Calculations on tetragonal barium titanium oxide with PBE0 yield a theoretical band gap E_g of 3.9 eV. In the lab, BaTiO3 (P4mm) shows a band gap of 3.3 eV (n-type).

Calculations on MgCd3Zn4O8 [P3m1] (+1.5% biaxial strain in the (0001) plane) with GGA-PBEsol yield a theoretical band gap E_g of 0.0 eV.

Calculations on ScSi2VO8 [I-4m2] with PBEsol0 yield a theoretical band gap E_g of 3.1 eV.

Calculations on Hf6O [P-31m] with GGA-PBEsol yield a theoretical band gap E_g of 0.0 eV.

Calculations on β-germanium(IV) nitride (+2% [0001] uniaxial strain, lateral dimensions fixed) with BLYP+D3 yield a theoretical band gap E_g of 1.6 eV.

Calculations on In4Al2As5Sb [Cm] (-1% biaxial strain in the (100) plane) with HSE06 yield a theoretical band gap E_g of 1.0 eV.

Calculations on BaSrSb4O12 [P2/m] with HSE06@PBE yield a theoretical band gap E_g of 4.7 eV.

With AM05, we obtain for AgTe3 [R3m] a theoretical band gap E_g of 0.0 eV. Experiment gives AgTe3 (phase not stated) a band gap of 0 eV (a metal, no gap).

With HSE06@PBE, we obtain for α-cristobalite GeO2 [P41212] a theoretical band gap E_g of 5.1 eV. In the lab, GeO2 (rutile, P42/mnm) shows a band gap of 4.68 eV (10 K, optical absorption).

Calculations on Hf2ZrSiO8 [Pm] with GGA-PBEsol yield a theoretical band gap E_g of 3.9 eV.

With B3LYP, we obtain for ScGaAl2N4 [P-42m] ((001)-plane biaxial strain: -0.8%) a theoretical band gap E_g of 4.8 eV.

With GGA-PBEsol, we obtain for CdHgTe2 [R3m] a theoretical band gap E_g of 0.0 eV.

Calculations on Ti2Fe4GeC [R-3m] with GGA-PBE yield a theoretical band gap E_g of 0.0 eV.

Calculations on PbBi2S2Te2 [R-3m] with HSE06 yield a theoretical band gap E_g of 0.7 eV.

Calculations on LaLuAl2O6 [I-42m] with revTPSS yield a theoretical band gap E_g of 3.8 eV.

With GLLB-SC, we obtain for Sc2InN3 [I4/mmm] a theoretical band gap E_g of 2.0 eV.